Computed values

- CsRbBeSiTe4 (C2): r2SCAN+rVV10 bulk modulus 15 GPa
- Ga12SbAs2P9 (P31m, No. 157): r2SCAN+rVV10 bulk modulus 83 GPa
- V2O5 (P21/m): r2SCAN+rVV10 bulk modulus 51 GPa; vs measured: V2O5 (Pmmn): bulk modulus = 50 GPa
- AlMg8Sc3 (P-3m1, No. 164): r²SCAN bulk modulus 47 GPa
- CaAg5Al7 (Imm2): r²SCAN bulk modulus 92 GPa
- Ti7N8 (Cmmm, No. 65): r²SCAN bulk modulus 265 GPa
- BiSrO3 (C2/m, No. 12): r²SCAN bulk modulus 122 GPa
- W2Ta5C5 (P4/nmm, No. 129): r²SCAN bulk modulus 331 GPa
- Ca3As2O8 (R-3m, No. 166): r²SCAN bulk modulus 107 GPa
- RbIO3 (R3m, No. 160): r²SCAN bulk modulus 27 GPa
- Ti2Ag3S6 (R-3, No. 148): r2SCAN+rVV10 bulk modulus 54 GPa
- Sn11RhGe3SbO32 (C2/m, No. 12): r²SCAN bulk modulus 212 GPa
- Ca3GeSe2S2 (R-3m, No. 166): r2SCAN+rVV10 bulk modulus 61 GPa
- TiZr2Hf3C4N2 (P21/m, No. 11): GGA-PBEsol bulk modulus 254 GPa
- hexagonal Mn3Ge (P63/mmc, No. 194): r²SCAN bulk modulus 70 GPa; vs measured: bulk modulus = 65.9 GPa (hexagonal kagome, antiferromagnetic, single crystal, 300 K, resonant ultrasound spectroscopy)
- Ni2Fe3Mn3Zr4 (R-3m, No. 166): r²SCAN bulk modulus 118 GPa
- HfTi2Os (Fm-3m): r²SCAN bulk modulus 152 GPa
- aeschynite-type WCrYO6: r²SCAN bulk modulus 181 GPa
- HgMgSr2P2F2 (P-4m2, No. 115): r2SCAN+rVV10 bulk modulus 61 GPa
- Cu4Ni2Co (R-3m, No. 166): r²SCAN bulk modulus 187 GPa
- Y3SiN4F (I4/mcm): r²SCAN bulk modulus 178 GPa
- GaTc3Sc2 (P63/mmc, No. 194): GGA-PBEsol bulk modulus 177 GPa
- Gd5Pb3 (P63/mcm): r²SCAN bulk modulus 57 GPa
- In2MgLi4GeTe4S4 (P-42m, No. 111): r²SCAN bulk modulus 34 GPa